Gd2ScSi2 in P4/mbm / r²SCAN / cell volume per atom: 22.7 Å^3/atom
Mn2Cu3Cl10 in C2/m, monoclinic / r²SCAN / cell volume per atom: 20.6 Å^3/atom
MgFe6Ge4 in R-3m / PBE / cell volume per atom: 13.2 Å^3/atom
CrMnCsF6 in Imma, orthorhombic / r2SCAN+U / cell volume per atom: 16.3 Å^3/atom
Pb2O3 in P21/c / r2SCAN+rVV10 / cell volume per atom: 15.3 Å^3/atom; vs observed: volume = 15.28 Å³/atom (diffraction)
CaGeF6 in Pna21, orthorhombic / r²SCAN / cell volume per atom: 14.0 Å^3/atom
NaBF4 in Cc, monoclinic / PBE / cell volume per atom: 22.3 Å^3/atom; vs observed: NaBF4 (Cmcm): volume = 12.11 Å³/atom (diffraction)
B4O5F2 in P1 / r2SCAN+rVV10 / cell volume per atom: 11.4 Å^3/atom
Sr2Ir3Ga in R-3m / r²SCAN / cell volume per atom: 19.1 Å^3/atom
Ag7O8 in Fm-3m, cubic / r²SCAN / cell volume per atom: 16.0 Å^3/atom
MgSr2O2Cl2 in I4/mmm, tetragonal / r2SCAN+rVV10 / cell volume per atom: 17.7 Å^3/atom
WVO5 in P4/n, tetragonal / r2SCAN+U / cell volume per atom: 13.7 Å^3/atom
GaO in P21/m, monoclinic / HSE06 / cell volume per atom: 12.2 Å^3/atom
RuNaCs2Cl6 in P-3m1, trigonal / r²SCAN / cell volume per atom: 29.7 Å^3/atom
GdNiIr4 in Pmmm / r²SCAN / cell volume per atom: 16.6 Å^3/atom
FeCuK2F6 in Fm-3m, cubic / r²SCAN / cell volume per atom: 13.7 Å^3/atom